Simulation summary

Within PET-OMAD-S (machine-learned potential), ε-HfH2 in I4/mmm is found to have a bulk modulus B of 155 GPa.
Within PET-OMAD-S (machine-learned potential), AuCu3-type YIn$_{3}$ is found to have a bulk modulus B of 60 GPa.
LaLu$_{3}$S$_{4}$ in Pm$\bar{3}$m, no. 221 was studied in GGA-PBEsol, where its bulk modulus B equals 105 GPa.
Within GGA-PBEsol, InAlAsSb in P3m1 is found to have a bulk modulus B of 54 GPa.
Within PET-OMAD-S (machine-learned potential), MoHfC$_{2}$ in P$\bar{3}$m1, no. 164 is found to have a bulk modulus B of 265 GPa.
AlP in I-4m2 was studied in PET-OMAD-S (machine-learned potential), where its bulk modulus B equals 83 GPa. As measured, AlP (F-43m) has a bulk modulus of 95 GPa.
NaH in Fm$\bar{3}$m, no. 225 (under 6 GPa pressure) was studied in PET-OMAD-S (machine-learned potential), where its bulk modulus B equals 40 GPa. Experiment gives NaH (NaCl, Fm-3m) at ambient pressure a bulk modulus of 19 GPa.
Within RPBE, HfPtSi in F$\bar{4}$3m, no. 216 is found to have a bulk modulus B of 154 GPa.
Within PET-OMAD-S (machine-learned potential), TlSbTe$_{2}$ in R$\bar{3}$m, no. 166 is found to have a bulk modulus B of 34 GPa.
AlBN$_{2}$ in Cm, no. 8 was studied in PET-OMAD-S (machine-learned potential), where its bulk modulus B equals 255 GPa.
Within GGA-PBEsol, hexagonal La$_{2}$O$_{3}$ in P$\bar{3}$m1, no. 164 (under 4 GPa pressure) is found to have a bulk modulus B of 139 GPa. As measured, La2O3 (P-3m1) has a bulk modulus of 113 GPa (powder, high-pressure equation of state).
Ga$_{2}$AlAs$_{3}$ in I$\bar{4}$m2, no. 119 was studied in GGA-PBEsol, where its bulk modulus B equals 70 GPa.
Within GGA-PBEsol, ZrTi$_{3}$N$_{4}$ in Pm$\bar{3}$m, no. 221 is found to have a bulk modulus B of 285 GPa.
Within GGA-PBEsol, AlB2-type TiB$_{2}$ in P6/mmm, no. 191 is found to have a bulk modulus B of 266 GPa. Experiment gives it a bulk modulus of 250 GPa (single crystal, 300 K, rectangular parallelepiped resonance).
TiTaNb2C4 in I-4m2 was studied in PET-OMAD-S (machine-learned potential), where its bulk modulus B equals 274 GPa.
2H-SiC in P6$_{3}$mc, no. 186 ((10$\bar{1}$0)-plane biaxial strain: +4.5%) was studied in GGA-PBEsol, where its bulk modulus B equals 162 GPa. Experiment gives unstrained SiC (phase not stated) a bulk modulus of 220 GPa (approximate).
cubic antiperovskite K$_{3}$IO was studied in GGA-PBEsol, where its bulk modulus B equals 21 GPa.
Mo$_{2}$NbCN$_{2}$ in P3m1, no. 156 was studied in GGA-PBEsol, where its bulk modulus B equals 358 GPa.
Within GGA-PBEsol, YInN$_{2}$ in R$\bar{3}$m, no. 166 is found to have a bulk modulus B of 172 GPa.
Si (under 8 GPa pressure) was studied in GGA-PBE, where its bulk modulus B equals 121 GPa. Measurements on Si (Fd-3m) at ambient pressure find a bulk modulus of 97.83 GPa (single crystal, from elastic constants).
Nowotny–Juza LiZnP was studied in GGA-PBEsol, where its bulk modulus B equals 71 GPa.
Within PET-OMAD-S (machine-learned potential), corundum-type Ga$_{2}$O$_{3}$ (under 12 GPa pressure) is found to have a bulk modulus B of 265 GPa. Experimentally, Ga2O3 (R-3c) at ambient pressure has a bulk modulus of 220 GPa (powder, synchrotron X-ray diffraction in a diamond-anvil cell).
Ta$_{2}$CoNi in Pmmm, no. 47 was studied in GGA-PBEsol, where its bulk modulus B equals 235 GPa.
RuAl in P6$_{3}$/mmc, no. 194 was studied in PET-OMAD-S (machine-learned potential), where its bulk modulus B equals 177 GPa. Experimentally, RuAl (Pm-3m) has a bulk modulus of 208 GPa.
Within PET-OMat-S (machine-learned potential), RuCuAl$_{2}$ in P4/mmm, no. 123 is found to have a bulk modulus B of 154 GPa.
TiTaAl$_{2}$ in Pmmm, no. 47 was studied in GGA-PBEsol, where its bulk modulus B equals 143 GPa.
B20 PtAl in P213 was studied in GGA-PBEsol, where its bulk modulus B equals 204 GPa.
Within PET-OMAD-S (machine-learned potential), ZnSiN2 in R3m is found to have a bulk modulus B of 183 GPa.
ZrWSi in P3m1, no. 156 was studied in GGA-PBEsol, where its bulk modulus B equals 157 GPa.
SrB$_{6}$ in Pm$\bar{3}$m, no. 221 was studied in PET-OMAD-S (machine-learned potential), where its bulk modulus B equals 132 GPa.
Within PBE+D3(BJ), SrMgO$_{2}$ in P4/mmm, no. 123 is found to have a bulk modulus B of 109 GPa.
Within GGA-PBEsol, BeCu in R-3m is found to have a bulk modulus B of 155 GPa.